Al2 Mg2 Se3 Te2 (space group P-3m1) by r²SCAN+D3(BJ) → length of lattice vector a 4.030 Å, c-axis length 16.54 Å
Ga2 In4 Sr3 (space group C2/m) by HSE06 → electronic DOS in a window of about ±0.2 eV centered on the Fermi energy 0.305 states/eV per atom
Al5 Ba5 Si1 (space group P-6m2) by SG4 → electronic DOS in a window of about ±0.4 eV centered on the Fermi energy 0.517 states/eV per atom
Ba3 In2 Pd7, (100)-cut slab, film thickness ~14 Å, plane indexed on the ordered lattice, Al replacing the outermost In atoms by HSE06 → theoretical band-gap energy 0.00 eV
As4 In7 Sb3 (space group R3), P_As defect (site 2 of 2), sublattice concentration 1/8 by r2SCAN → substitutional energy 0.10 eV
L10 NiPt (space group P4/mmm), Zn substituting for Pt, 1 in 16 by r2SCAN → electronic DOS in a window of about ±0.4 eV centered on the Fermi energy 0.936 states/eV per atom, DOS spin polarization near EF -56.29 %, total spin moment per cell 19.56 μ_B, max. atomic spin moment ms 0.955 μ_B
Cd1 K2 P2 Rb2 (space group R-3m) by PBEsol → E_f -0.32 eV per atom
Hf1 Te5, free-standing 2D crystal by r2SCAN → CBM depth below vacuum 4.38 eV
Nb2 Pt1, (101)-cut slab, t ≈ 12 Å, outermost Nb atoms replaced with Ta by PBEsol → average distance from each atom to its closest neighbor 2.629 Å, vertical distance between the top and bottom atoms 10.27 Å, distance from a substituted site to the nearest host atom in the film 2.558 Å
Co1 Fe5 Mn2(100) surface (space group I4mm), 9.8 Å thick film by HSE06 (remark: doubtful) → E_vac − EF 4.73 eV
Ba1 C1 F1(010) surface (space group C2/m), 10.8 Å thick film by HISS → theoretical band-gap energy 4.58 eV
Cu2 In1 Mg1(11-20) surface (space group P63/mmc), 10.9 Å thick film by mBEEF (remark: doubtful: it includes the strain energy of another functional's geometry) → surface energy γ 1.08 J m-2
Al6 Cu1 La2 Si4(10-11) surface (space group R-3m), 7.2 Å thick film by WC → theoretical band-gap energy 0.00 eV
Sb1 Y3 (space group P1), neutral V_Y defect (14-fold site), periodic cell with 32 atoms by r2SCAN → electronic DOS in a window of about ±0.4 eV centered on the Fermi energy 1.239 states/eV per atom
MgYAu2 (space group P4/mmm), neutral Y vacancy, 32-atom cell by TM → electronic DOS in a window of about ±0.4 eV centered on the Fermi energy 0.492 states/eV per atom
Ti3Se4 (space group P63/m), Ga substituting for Ti, 8.33% Ga by MS1 → electronic DOS in a window of about ±0.4 eV centered on the Fermi energy 0.615 states/eV per atom
MgRuSi4 (space group Fmmm), neutral Mg vacancy, 24-atom cell by HSE06 → electronic DOS in a window of about ±0.4 eV centered on the Fermi energy 0.182 states/eV per atom
1T-TaSe2 by rVV10 → theoretical band-gap energy 0.00 eV; vs lab value: TaSe2 (P63/mmc): band gap 0 eV (a metal, no gap)
AlB2-type MgB2, Y_Mg defect, sublattice concentration 1/8 by r2SCAN → length of lattice vector a 3.095 Å, c-axis length 3.592 Å, ⟨dNN⟩ (dopant site, 12-fold coordination) 2.579 Å, atomic volume change ΔΩ/Ω0 4.120 %
Rb2AgRhCl6 (space group Fm-3m), (110) surface, 14.0 Å film by HSE06 → ionization potential 7.04 eV
As1 Cu1 Fr1(010) surface (space group C2/m), 6.2 Å thick film by r2SCAN → ionization potential 3.07 eV
BiSbSe3 (space group Pmn21), sheet, 2 layers by r²SCAN+D4 → mh* (harmonic average over directions) 0.704 m₀
monoclinic CaGe2O5, Fe_Ge defect (6-fold site), sublattice concentration 1/8 by r²SCANh → theoretical maximum gap around the Fermi energy 2.140 eV, theoretical HOMO-LUMO energy gap ΔEHL 2.140 eV, total spin moment per cell 4 μ_B, max. atomic spin moment ms 3.299 μ_B
Ni6ZnAl8 (space group R-3) by r2SCAN (remark: doubtful) → electronic DOS in a window of about ±0.4 eV centered on the Fermi energy 0.321 states/eV per atom
Al1 As1 B3 N3 (space group Pm), S_N defect (site 3 of 3), sublattice concentration 1/12 by HSE12 → electronic DOS in a window of about ±0.4 eV centered on the Fermi energy 0.137 states/eV per atom
Y2Ag2Sn (space group P4/mbm), (100) surface, 11.4 Å film by r2SCAN → theoretical band-gap energy 0.00 eV
PbSnSTe (space group P21/m), (010) surface, 8.6 Å film by TASK → ionization potential 4.60 eV
Ca4 Ge1 Sn1 Te6 (space group C2/m) by LDA → polycrystalline transverse sound velocity 2.362 km/s, θD from elastic constants 251.7 K
Mo4 S10 Ta1 (space group Cm) by rev-vdW-DF2 → electronic DOS in a window of about ±0.4 eV centered on the Fermi energy 0.237 states/eV per atom
Mn1 Ti2 V2 (space group I4/mmm) by LDA → electronic DOS in a window of about ±0.2 eV centered on the Fermi energy 1.223 states/eV per atom
Au1 Pd2 Pt1(11-20) surface (space group R-3m), 11.1 Å thick film by EAM (force field) → surface energy γ 1.77 J m-2
Ba1 Ge1 Li2 O4 (space group I-42m) by rigid-ion Morse (force field) (remark: without LO-TO splitting) → highest-frequency Γ mode without LO–TO splitting 817 cm^-1